Computed values

SevenNet-l3i5 (machine-learned potential) run on W6AlSi (space group Pm-3) finished: minimum optical phonon frequency ω_min at the Γ point (imaginary modes negative) = 89.60 cm^-1
DFT (PBE) run on Ag1 Fe1 Ge1 Mn1 (space group F-43m, cubic) (remark: doubtful: it includes the strain energy of another functional's geometry) finished: formation energy per atom = 0.28 eV/atom
EAM (force field) run on TaWCo6 (space group P-6m2), -2.4% biaxial strain in the (11-20) plane finished: cell volume per atom = 12.2 Å^3/atom
WC run on bct Sn (space group I4/mmm, tetragonal) finished: Debye temperature from elastic wave velocities = 155.0 K; vs lab value: Sn (phase not stated): Debye temperature = 195 K (0 K, calorimetric, low-temperature limit)
DFT (PBE) run on 6H-SiC finished: orientationally averaged effective hole mass (harmonic average) = 0.635 m_0; vs lab value: hole mass = 1 m_e (6H, single overall value)
r2SCAN+D3(BJ) run on Fe1 O4 (space group C2/c, monoclinic) finished: CBM effective mass = 1.88 m_0
PET-OMat-S (machine-learned potential) run on Co2 Cr1 Cu1 O4 (space group C2/m, monoclinic), +0.5% biaxial strain in the (001) plane finished: strain-induced change in total energy = 0.405 meV/atom, mean in-plane normal stress in the tension-positive convention = 1.352 GPa
DFT (PBEsol) run on ScTaP2 (space group P-3m1) finished: unit cell dimension a = 3.605 Å, cell length c = 12.05 Å, D_calc = 7.045 g/cc, mean NN distance = 2.529 Å, minimum first-shell distance around Sc = 2.560 Å, longest Sc–neighbour distance in the first coordination sphere = 2.677 Å
SevenNet-l3i5 (machine-learned potential) run on Co2 Ni1 Ru1 Si8 (space group P4/mmm, tetragonal) finished: minimum optical phonon frequency ω_min at the Γ point (imaginary modes negative) = 94.37 cm^-1
DFT (PBEsol) run on In2 O5 P1 (space group P-1, triclinic) finished: longest O–neighbour distance in the first coordination sphere = 2.265 Å
DFT (PBE) run on B20 NiSi, +2% uniaxial strain along [001] finished: calculated bandgap = 0.00 eV; vs lab value: unstrained NiSi (Pnma): band gap = 0 eV (a metal, no gap)
DFT (PBE) run on Fe1 Ge1 La1 (space group P-62m, hexagonal) finished: electronic density of states near the Fermi level (within about 0.2 eV) = 0.798 states/eV per atom, spin polarization near the Fermi level = -18.72 %, maximum local spin moment = 2.651 Bohr magnetons
DFT (PBEsol) run on Mo1 N2 Nb1 (space group P-3m1, trigonal), +1.5% biaxial strain in the (0001) plane finished: unit cell dimension a = 2.973 Å, cell length c = 10.79 Å, D_calc = 8.719 g/cc, mean NN distance = 2.174 Å, minimum first-shell distance around Mo = 2.158 Å, longest Mo–neighbour distance in the first coordination sphere = 2.173 Å
SCAN run on Au3NbSe3S (space group R3m) (remark: doubtful: it includes the strain energy of another functional's geometry) finished: formation energy per atom = -0.39 eV/atom
PET-OMAD-S+D3(BJ) (machine-learned potential) run on As2 Be2 Ca1 (space group P-3m1, trigonal) (remark: without LO-TO splitting) finished: highest Γ-point phonon frequency = 485 cm^-1
PBE+D3(BJ) run on W2SSe3 (space group P-3m1), P-3m1 order with 20% unlike pairs finished: cell volume per atom = 19.2 Å^3/atom